Formula & Space group & Method & Result & measured \\
\hline
Ca2Ni2O5 & C2 & r2SCAN+U & calculated minimum direct band gap 1.57 eV & - \\
HgBrCl & Pmmn, No. 59 & HSE06+D3 & calculated minimum direct band gap 2.54 eV; calculated density 5.89 g cm⁻³; energy relative to competing phases 43 meV/atom & HgBrCl (phase not stated): density = 5.72 g/cm³ \\
MgPoO$_3$ & R$\bar{3}$, No. 148 & HSE & calculated minimum direct band gap 3.26 eV & - \\
La$_2$CI$_2$ & R$\bar{3}$m, No. 166 & HSE & calculated minimum direct band gap 0.97 eV & - \\
Nb$_3$TeCl$_7$ & P3m1, No. 156 & HSE & calculated minimum direct band gap 1.58 eV & - \\
defect chalcopyrite HgIn$_2$Te$_4$ & - & HSE & calculated minimum direct band gap 1.30 eV & band gap = 0.86 eV (defect chalcopyrite, 298 K, structure assignment uncertain) \\
RbGaO & I$\bar{4}$m2, No. 119 & HSE & calculated minimum direct band gap 1.32 eV & - \\
Cs$_2$Ba$_2$Mg$_3$(CO$_3$)$_6$ & R$\bar{3}$, No. 148 & HSE06+D3 & calculated minimum direct band gap 5.51 eV; calculated density 3.93 g cm⁻³; energy relative to competing phases 25 meV/atom & - \\
CuAlI$_4$ & I$\bar{4}$, No. 82 & HSE & calculated minimum direct band gap 3.93 eV & - \\
La2CdSe4 & I-42d & r2SCAN+rVV10 & calculated minimum direct band gap 1.62 eV & - \\
chalcopyrite MgSiP$_2$ & I$\bar{4}$2d, No. 122 & HSE & calculated minimum direct band gap 1.97 eV & band gap = 2.34 eV (chalcopyrite, UV-vis-NIR transmittance) \\
Na$_3$InCl$_6$ & P$\bar{3}$1c, No. 163 & HSE & calculated minimum direct band gap 5.40 eV & - \\
PbMn$_2$O$_6$ & P$\bar{3}$1m, No. 162 & r2SCAN+U & calculated minimum direct band gap 1.36 eV & - \\
Ba$_2$BiAlO$_6$ & Fm$\bar{3}$m, No. 225 & HSE & calculated minimum direct band gap 1.19 eV & - \\
CsMgP & P4/nmm, No. 129 & r2SCAN+rVV10 & calculated minimum direct band gap 1.58 eV & - \\
SnGeO$_3$ & R$\bar{3}$, No. 148 & HSE06+D3 & calculated minimum direct band gap 3.86 eV; calculated density 5.60 g cm⁻³; energy relative to competing phases 20 meV/atom & - \\
Cd$_2$OCl$_2$ & P$\bar{3}$m1, No. 164 & HSE & calculated minimum direct band gap 2.52 eV & - \\
AuITe$_{2}$ & P2$_{1}$/c & HSE & calculated minimum direct band gap 1.64 eV & - \\
CsYCdTe$_3$ & Cmcm, No. 63 & HSE & calculated minimum direct band gap 2.31 eV & - \\
cubic BaF$_2$ & - & HSE & calculated minimum direct band gap 8.87 eV & smallest direct gap = 11.0 eV (fluorite, single crystal, Γ15-Γ1 interband transition, above exciton peak, reflection spectra) \\
Ac$_2$PoO$_2$ & I4/mmm, No. 139 & HSE & calculated minimum direct band gap 2.61 eV & - \\
wurtzite GaP & - & HSE & calculated minimum direct band gap 2.17 eV & GaP (wurtzite, P63mc): band gap = 2.13 eV (nanostructure, 4 K) \\
ThZr$_2$Ir$_3$Sb$_3$ & Imm2, No. 44 & HSE & calculated minimum direct band gap 1.91 eV & - \\
half-Heusler TiIrAs & - & HSE & calculated minimum direct band gap 1.62 eV & - \\
LiGaSi2N4 & I-42m & HSE & calculated minimum direct band gap 5.04 eV & - \\
SrInSiH & P$\bar{3}$m1, No. 164 & HSE & calculated minimum direct band gap 1.19 eV & - \\
MgAs4 & P41212 & HSE & calculated minimum direct band gap 1.50 eV & - \\
CuMg$_2$GaSe$_4$ & I$\bar{4}$2m, No. 121 & HSE & calculated minimum direct band gap 2.26 eV & - \\
Sc$_2$MgPo$_2$Te$_2$ & R$\bar{3}$m, No. 166 & GGA-PBEsol & calculated minimum direct band gap 1.20 eV & - \\
NaLaS$_2$ & I4$_1$/amd, No. 141 & HSE & calculated minimum direct band gap 3.31 eV & - \\
Cs$_2$CuI$_3$ & Cmcm, No. 63 & HSE & calculated minimum direct band gap 3.79 eV & - \\
Ba$_2$MgPoO$_6$ & Fm$\bar{3}$m, No. 225 & HSE & calculated minimum direct band gap 2.08 eV & - \\